NdBi2O4I (P4/mmm): theory against experiment

Lattice constant a: calculated: DFT-PBEsol 3.944 Å | measured: 3.96 Å (diffraction)
Volume: calculated: DFT (r2SCAN) 19.27 Å³/atom; SevenNet-0 (machine-learned potential) 19.76 Å³/atom; DFT-PBEsol 18.49 Å³/atom; DFT-PBE 19.76 Å³/atom | measured: 18.84 Å³/atom (diffraction)
Lattice constant c: calculated: DFT-PBEsol 9.498 Å | measured: 9.611 Å (diffraction)